Calculated properties

compound  space group  system  method  remark  result  experiment
strontium calcium nitride SrCa<sub>2</sub>N<sub>2</sub>  P-3m1  -  PBEsol+SOC  -  computed band-gap energy 1.57 eV  -
MnS<sub>2</sub> (manganese disulfide)  R-3m  (0001)-plane biaxial strain: +1.2%  optB88-vdW  -  magnetization M 1.00 μ_B/atom  -
Sc<sub>2</sub>TiRh<sub>3</sub> intermetallic  Cmmm  -  MACE-MPA-0 (machine-learned potential)  -  formation enthalpy -0.93 eV per atom  -
ordered CaGa<sub>0.5</sub>Al<sub>0.5</sub>  R3m  same cell size and shape as Ba<sub>2</sub>GaAl  rVV10  -  average nearest-neighbor distance 2.900 Å; average nearest-neighbor distance at the 6-coordinate Ca site 3.310 Å  -
MgCeSn intermetallic  I4/mmm  -  PBEsol+SOC  -  density of states within about 0.2 eV of the Fermi energy 2.930 states/eV per atom; maximum local spin moment 0.681 μ_B; magnitude of the largest atomic orbital magnetic moment 0.590 μ_B  MgCeSn (Pnma): ordered moment 1.45 μB (for Ce, 2 K, neutron powder diffraction)
AlB2-type zirconium diboride  -  -  AM05+SOC  -  computed band-gap energy 0.00 eV  -
LuSbO4  I41/a  -  PBEsol+U  -  effective mass of electrons 0.32 m0  -
In2Ga2AlP5  R3m  -  DFT (PBEsol)  doubtful  mean high-frequency relative permittivity 10.51; n<sub>∞</sub> (orientational average) 3.241  -
Ca<sub>2</sub>ZrGeN<sub>4</sub>  P2/m  pressurized to 4 GPa  r2SCAN meta-GGA  -  computed band-gap energy 0.92 eV  -
ScSnIO<sub>6</sub>  P312  (0001)-plane biaxial strain: +1.2%  r2SCAN meta-GGA  -  lowest optical-branch frequency at the BZ center (negative for an imaginary mode) 45.32 1/cm; mean high-frequency relative permittivity 4.976; n<sub>∞</sub> (orientational average) 2.231  -
BaNiZn intermetallic  P6<sub>3</sub>/mmc  -  PBEsol+DMFT  -  computed band-gap energy 0.00 eV  -
MnFeZn<sub>4</sub> intermetallic  P4/mmm  -  r2SCAN meta-GGA  without LO-TO splitting  maximum zone-center phonon frequency (no LO-TO splitting) 238 1/cm  -
magnesium copper carbide Mg<sub>2</sub>Cu<sub>6</sub>C  Fm-3m  -  PET-MAD-S 1.6 (machine-learned potential)  -  lowest optical-branch frequency at the BZ center (negative for an imaginary mode) 80.59 1/cm  -
manganese cadmium telluride MnCdTe<sub>2</sub>  P-4m2  -  HSE06 hybrid DFT  -  highest Γ-point phonon frequency of the simulation cell 183.3 1/cm; maximum local spin moment 4.670 μ_B; formation energy referenced to the F-43m phases of CdTe and MnTe -5.866 meV atom⁻¹  -
FeCoNi<sub>2</sub> intermetallic  P4/mmm  -  DFT (PBEsol)  -  magnetization M 1.39 μ_B/atom  -
indium aluminum telluride InAlTe<sub>3</sub>  P2<sub>1</sub>/m  applied [010]–[001] shear of +1.2%  HSE06+D3  without LO-TO splitting  maximum zone-center phonon frequency (no LO-TO splitting) 401 1/cm  -
zinc-blende CdS  F-43m  -  AM05  -  cell volume per atom 25.2 Å3/atom  volume 24.81 Å³/atom (diffraction)
NiCuAl  Cmcm  +2.4% biaxial strain in the (010) plane  DFT-LDA  without LO-TO splitting  maximum zone-center phonon frequency (no LO-TO splitting) 359 1/cm  -
IrPSe  P2<sub>1</sub>3  -  DFT (PBEsol)  -  hole conductivity effective mass (directional harmonic mean) 0.465 m0; polycrystalline shear modulus in the Voigt-Reuss-Hill approximation 119.6 GPa; Young's modulus E in the Hill approximation 297.9 GPa; elastic stiffness c11 410.1 GPa; elastic stiffness c12 87.49 GPa  -
rubidium rhodium telluride RbRhTe<sub>2</sub>  R3m  -  RPA@r²SCAN  -  formation enthalpy -0.70 eV per atom  -
Sc2N  R-3m  -  r²SCAN+SOC  -  formation enthalpy -1.44 eV per atom  -
PdNi<sub>2</sub>Al intermetallic  P4/mmm  -  r2SCAN meta-GGA  -  formation enthalpy -0.45 eV per atom  -
potassium indium selenide KInSe<sub>2</sub>  P-3m1  -  optB88-vdW  -  formation enthalpy -0.90 eV per atom  -
cadmium mercury telluride Cd<sub>5</sub>HgTe<sub>6</sub>  P3m1  -  SOGGA11-X  -  computed direct band gap 2.651 eV  -